Simulation summary

Crystal  Space group  System  measured  Method  Remark  Result
TlVF8  Amm2, No. 38  -  -  PET-MAD-S 1.6 (machine-learned potential)  without LO-TO splitting  maximum zone-center phonon frequency (no LO-TO splitting) 768 cm-1
Mg3As2  C2/m  -  Mg3As2 (cubic, Ia-3): band gap 2.6 eV  DD-RSH-CAM  -  calculated minimum direct band gap 1.649 eV
InAlPSb  R3m, No. 160  -  -  r2SCAN  -  cell parameter a 4.234 Å; unit-cell parameter c 42.22 Å; theoretical density 4.478 g/cc; average distance from each atom to its closest neighbor 2.558 Å
Ta2CSeTe  P3m1, No. 156  -  -  r2SCAN+rVV10  -  density of electronic states g(E) within roughly 0.2 eV on either side of the Fermi level 0.189 states/eV per atom
anti-ReO3 cuprous nitride  -  (110) plane strained biaxially by -1.6%  unstrained Cu3N (Pm-3m): volume 13.87 Å³/atom (diffraction)  PBEsol  -  average volume per atom 13.2 Å3/atom
Ca2Zn4AlGa3  C222, No. 21  in the Ca2Zn4AlSn3 lattice  -  SG4  -  density of electronic states g(E) within roughly 0.2 eV on either side of the Fermi level 0.401 states/eV per atom
Cd3Zn3SeTe5  P2/m, No. 10  external pressure of 3 GPa  -  r2SCAN  -  density of electronic states g(E) within roughly 0.4 eV on either side of the Fermi level 0.323 states/eV per atom
CaMnPH  P63mc, No. 186  -  -  MACE-MPA-0 (machine-learned potential)  not the ground state  formation energy -0.61 eV/atom
lithium cobaltate (LiCoO2)  P63/mmc, No. 194  -  -  HSE06  -  calculated Eg 4.08 eV
CeLi2Au3  P4/mmm  -  -  SevenNet-l3i5 (machine-learned potential)  -  lowest optical phonon frequency at Γ (imaginary shown as negative) 45.42 cm-1
orthorhombic MgSiN2  Pna21  -  -  mBJ  -  hole eff. mass (directional harmonic avg.) 1.661 m_e
VRh  Cmmm  -2.25% uniaxial strain along [010]  -  revTPSS  -  density of electronic states g(E) within roughly 0.2 eV on either side of the Fermi level 0.769 states/eV per atom; average Fermi velocity 2.743 10⁵ m/s